Simulation summary

| formula | space group | case | theory | result | experimental value |
|---|---|---|---|---|---|
| CdTe | - | +1.6% [110] uniaxial strain | r2SCAN | V/N 35 A^3/atom | unstrained CdTe (F-43m): volume 34.01 Å³/atom (diffraction) |
| tetragonal SrCu2Se2 | I4/mmm, No. 139 | at the lattice parameters of SrCu2S2 | HSE06 | calculated Eg (direct) 1.462 eV | - |